Computed values

## hexagonal Al4SiC4, pressure: 4.5 GPa
PET-OMAD-S+D3(BJ) (machine-learned potential) results
volume: 10.7 Å³ per atom
expt.: Al4SiC4 (P63mc) at ambient pressure: volume 11.20 Å³/atom (298 K, diffraction)

## orthorhombic Mg3P2O8 (space group #64), (001) biaxial strain, ε = +2%
r2SCAN results
remark: doubtful
hole mass (harmonic mean over directions): 3.042 m_e
energy relative to the unstrained cell: 4.985 meV/atom

## tetragonal Ni3Ga (space group #139), +1.5% [110] uniaxial strain
HISS results
calculated band gap: 0.00 eV
expt.: unstrained Ni3Ga (Cu3Au type, Pm-3m): band gap 0 eV (a metal, no gap)

## monoclinic ordered CdSiSb1.5P0.5 (space group #5)
PBEsol results
mean distance from the Si site to its 4 nearest neighbours: 2.506 Å

## hexagonal CsZnP (space group #187)
PBEsol+D3(BJ) results
hole mass (harmonic mean over directions): 0.250 m_e

## orthorhombic ordered RbCuS0.5Te0.5 (space group #38), -1.5% [010] uniaxial strain
r2SCAN results
energy relative to the unstrained cell: 0.530 meV/atom
uniaxial stress, positive in tension: -0.276 GPa

## hexagonal BaAlGe (space group #187)
PET-OMAD-S (machine-learned potential) results
lowest optical phonon at the zone centre (negative if imaginary): 43.46 cm⁻¹

## monoclinic CrTi2NbN4 (space group #8), spin spiral with a rotation angle of 120°
r2SCAN results
volume: 9.7 Å³ per atom

## B4P3Bi (space group Amm2)
GFN1-xTB (tight binding) results
elastic Debye temperature: 614.2 K

## monoclinic La3YAu4Pb4 (space group #12)
PET-OMat-S (machine-learned potential) results
bulk modulus: 58 GPa

## monoclinic TiNiAl6 (space group #5), -0.8% [100] uniaxial strain
r2SCAN+rVV10 results
volume: 14.6 Å³ per atom

## orthorhombic Hf2WTiO8 (space group #21)
optPBE-vdW results
calculated band gap: 0.00 eV

## orthorhombic Ce2PdPt5Al4 (space group #65)
rev-vdW-DF2+SOC results
net moment: 0.10 μB per atom

## orthorhombic Rb2Ag2ZrSe4 (space group #21)
HSE06 results
onset of strong absorption (10 per μm): 3.549 eV
reflectance at 589 nm: 15.93 %
refractive index at 589 nm: 2.329
extinction coefficient at 589 nm: 0.000
refractive index at 193 nm: 1.861
extinction coefficient at 193 nm: 1.203

## MoIrAu (space group P21/m)
r2SCAN results
mean distance from the Au site to its 12 nearest neighbours: 2.804 Å

## trigonal ordered BaI1.5Br0.5 (space group #164)
SevenNet-0 (machine-learned potential) results
energy of formation: -1.95 eV per atom

## InAlP2 (space group P3m1), on the lattice of InAlAs2
AK13 results
calculated band gap: 2.10 eV
expt.: Al0.5In0.5P (alloy, F-43m): smallest direct gap 2.69 eV (film, 5 K)

## rhombohedral Li2ReO3 (space group #167)
r2SCAN results
remark: not the ground state; doubtful
volume: 8.9 Å³ per atom
expt.: Li2ReO3 (R3c): volume 8.79 Å³/atom (diffraction)

## tetragonal Sc2Rh4Ag2B (space group #139), constrained to the Sc2Rh4Cu2B lattice
PBEsol results
density of states within about 0.2 eV of the Fermi level: 0.317 states/eV per atom

## monoclinic ordered Ba0.5Sr0.5Nb2O6 (space group #10)
BEEF-vdW results
calculated smallest direct gap: 3.185 eV
expt.: Ba0.5Sr0.5Nb2O6 (alloy, P4bm): smallest direct gap 4.4 eV (photoelectrolysis quantum efficiency)

## C4OS5 (space group Pc), at 2 GPa
SOGGA11-X results
calculated band gap: 3.84 eV

## trigonal MgZn5Se2Te4 (space group #156)
PET-OMat-S (machine-learned potential) results
bulk modulus: 43 GPa

## trigonal TiVMoN3 (space group #156)
MACE-MPA-0 (machine-learned potential) results
lowest optical phonon at the zone centre (negative if imaginary): 63.55 cm⁻¹

## NaBiTa2O6 (space group Fm-3m)
PBEsol results
volume: 12.8 Å³ per atom